Simulation summary

Compound	Symmetry	Case	Method	Remark	Result	experiment
MgZr3N	Pm-3m	neutral Mg vacancy, 35-atom cell	BEEF-vdW	-	DOS near E_F (about ±0.4 eV) 0.646 states/eV per atom	-
Cr3Fe	R-3m	(0001) surface, 4.0 Å film	r²SCAN	doubtful	vacuum work function 3.49 eV	-
AuCuNi₈	C2/m, No. 12	-	HSE06	doubtful: the cell isn't fully relaxed	DOS near E_F (about ±0.4 eV) 0.326 states/eV per atom; spin polarisation near the Fermi level -32.06 %; maximum local spin moment 0.988 μB; ΔH_mix relative to Ni₄Cu (Immm) and Ni₄Au (Immm) 13.83 meV per atom	-
Y6CSe3S2	C2/m	-	BEEF-vdW	doubtful: it includes the strain energy of another functional's geometry	enthalpy of formation -1.73 eV per atom	-
BaCuBi	P-6m2	Ag substituting for Cu, 1 in 8	r²SCAN	-	substitution energy E_sub -0.25 eV	-
S₃SnSr	Cmcm, No. 63	-	CAM-B3LYP	-	computed width of the largest electronic gap close to E_F 3.704 eV; computed HOMO-LUMO energy gap ΔE_HL 3.704 eV	-
Hf₂O₈TiW	C2, No. 5	neutral Hf vacancy (V_Hf), 36-atom cell	r2SCAN+D3(BJ)	doubtful: the average over energy may be far from the value at the Fermi level itself, and can even change the other way	DOS near E_F (about ±0.4 eV) 0.180 states/eV per atom	-
Lu₂MnSe₄	I4₁/amd, No. 141	-	PBEsol	-	cell length a 7.964 Å; c 11.25 Å	-
CeLi₂N₂	P3̄m1, No. 164	S-for-N substitution (S_N), 1 in 12	PBEsol	-	computed width of the largest electronic gap close to E_F 1.287 eV; computed HOMO-LUMO energy gap ΔE_HL 0.000 eV	-
NaBa4B3N6	Im-3m	-	r2SCAN+D4	-	computed width of the largest electronic gap close to E_F 2.602 eV; computed HOMO-LUMO energy gap ΔE_HL 2.602 eV	-
AlIn₆P₅Sb₂	R3m, No. 160	-	PBE0-1/3	-	computed width of the largest electronic gap close to E_F 1.360 eV; computed HOMO-LUMO energy gap ΔE_HL 1.360 eV	-
FeLuNO	P4/mmm, No. 123	-	PBEsol+SOC	-	DOS near E_F (about ±0.2 eV) 0.674 states/eV per atom; maximum local spin moment 3.347 μB; magnitude of the largest atomic orbital magnetic moment 0.088 μB	-
Ag₂HPS₄	P1, No. 1	-	r²SCAN	-	enthalpy of formation -0.25 eV per atom	-
CGe₅Si₂	Cmm2, No. 35	neutral C vacancy (V_C), 32-atom cell	LDA	doubtful: a label or description may not fit the structure that was computed	DOS near E_F (about ±0.4 eV) 0.206 states/eV per atom	-
Rb4SiO4	P-1	-	PBEsol	-	harmonic average of the effective mass of holes over crystal directions 4.293 m0	-
Sc4Ni2ZnGa	R-3m	-	r²SCAN	-	cell length a 4.587 Å; c 22.50 Å	-
tetragonal FeSi₂	-	(0 0 1) slab, 5.1 Å film	r²SCAN	-	vacuum work function 5.29 eV	FeSi2 (Cmce): work function = 4.7 eV (film, ultraviolet photoelectron spectroscopy)
W2RuNi	I4/mmm	(100) surface, 3.8 Å film	MS1	doubtful: it includes the strain energy of another functional's geometry	surface energy per unit area 3.21 J/m^2	-
B2 NiAl	Pm-3m	Ti substituting for Ni, 1 in 16	PBEsol	-	DOS near E_F (about ±0.4 eV) 0.550 states/eV per atom; spin polarisation near the Fermi level -1.61 %; total magnetization of the cell 1.3 μB; maximum local spin moment 0.604 μB	-
MoTi	Pmmn, No. 59	(1 0 0) slab, 6.6 Å film	r²SCAN	-	DOS near E_F (about ±0.2 eV) 1.362 states/eV per atom	-
LiMnAs	P4/nmm	neutral As-on-Mn antisite, 24-atom cell	LDA	-	DOS near E_F (about ±0.4 eV) 0.338 states/eV per atom; spin polarisation near the Fermi level -25.05 %; total magnetization of the cell 4.167 μB; maximum local spin moment 3.341 μB	-
Ca₂Pd₃PtSi₄	P4̄m2, No. 115	neutral Ca-on-Pd antisite defect (Ca_Pd) (4-fold site), 40-atom cell, from the pure elements	PBEsol	-	E_form 1.83 eV	-
Ta₂W₅	R3̄m, No. 166	(0001) slab, 19.3 Å film	rMS-RPBEl	-	vacuum work function 4.05 eV	-
Fe2Co2Ni	I4mm	(110) surface, 6.9 Å film	r²SCAN	-	surface energy per unit area 2.42 J/m^2	-